Computed values

We ran DFT (r2SCAN) on the (001) surface of Sr3Ga3Al (C2/m) (ending in SrGa over SrGa and Sr) and found that its surface energy is 0.77 J/m².
We ran DFT (r2SCAN) on Hf4ZrN5(100) surface (I4/m) (outermost layer HfN, subsurface HfN and ZrN) and found that its surface energy is 2.13 J/m².
When W4O10(PO4) (P212121) is calculated with DFT (r2SCAN), the volume is 13.7 Å³ per atom. Experimentally, it has a volume of 13.56 Å³/atom (diffraction).
When Sr2AgAuO4(110) surface (C2/m) (outermost layer half a plane of SrAg, subsurface O) is calculated with DFT (r2SCAN), the tensile surface stress averaged over directions is 0.4 N/m.